Q: What does DFT (PBE) give for Mo6GaAs [Pm-3] (biaxially strained by +1% in the (001) plane)?
A: The V/N is 15.5 A^3/atom.

Task: estimate the DFT (PBEsol) result for ordered SrHf0.5Ti0.5O3 [Amm2] (-2.4% biaxial strain parallel to (001), zero out-of-plane strain).
Answer: ⟨d_NN⟩ 2.052 Å, shortest bond length from O to its first coordination sphere 1.857 Å and largest O–ligand distance in the first coordination shell 2.017 Å

Task: estimate the PBE0@PBE result for NaCl [P63/mmc] (initial space group P-62m).
Answer: calculated band gap E_g 6.43 eV
As measured, NaCl (NaCl structure, Fm-3m) has a band gap of 8.5 eV (approximate value).

Q: What does RPBE give for L21 Ni2ZnGe (remark: without LO-TO splitting)?
A: The highest optical phonon frequency at Γ is 213 cm^-1.

Task: estimate the WC result for Hf2Zr2CN3 [R3m].
Answer: calculated band gap E_g 0.00 eV

Task: estimate the DFT (PBE) result for YLuO3 [P3m1].
Answer: formation energy -3.55 eV per atom

Q: What does DFT (PBE) give for MoCo2 [Fd-3m] (remark: doubtful)?
A: The formation energy is 0.03 eV per atom.

Q: What does DFT (PBE) give for Fe2PtPd [Pmmm]?
A: The V/N is 13.9 A^3/atom.

Q: What does DFT (PBEsol) give for TaHf4C2N3 [R-3m]?
A: The a-axis lattice constant is 3.188 Å, the c-axis lattice parameter is 38.94 Å, the crystallographic density D_x is 13.97 g/cm3, the ⟨d_NN⟩ is 2.242 Å, the shortest bond length from N to its first coordination sphere is 2.241 Å and the largest N–ligand distance in the first coordination shell is 2.290 Å.

Task: estimate the DFT (PBEsol) result for ordered Ta0.4Nb0.6N [P-6m2] (biaxially strained by +0.8% in the (0001) plane) (remark: doubtful).
Answer: DOS near E_F (about ±0.2 eV) 0.085 states/eV per atom

Task: estimate the hybrid DFT (HSE06) result for a 2D form of ordered W0.5Mo0.5S2 (uniaxially strained in-plane by +3%, normal to a shortest lattice vector, remaining dimensions unchanged).
Answer: electron affinity (EA) 4.11 eV

Q: What does LDA (VWN) give for GaN [P63/mmc] (at 6 GPa)?
A: The calculated direct band gap is 1.652 eV.
Experimentally, GaN (wurtzite, P63mc) at ambient pressure has a band gap of 3.42 eV.

Q: What does BLYP give for ZrNbIr2 [Amm2]?
A: The formation energy is -0.79 eV per atom.

Task: estimate the PET-OMAD-S (machine-learned potential) result for B5P3As2 [R3m].
Answer: bulk modulus B_0 148 GPa

Task: estimate the GW (G0W0@PBEsol) result for sellaite (MgF2) (5 GPa).
Answer: calculated band gap E_g 11.79 eV
Measurements on MgF2 (P42/mnm) at ambient pressure find a band gap of 12.4 eV (reflectance).

Q: What does PET-MAD-S 1.6 (machine-learned potential) give for Cd7SeSTe5 [Cm]?
A: The bulk modulus B_0 is 41 GPa.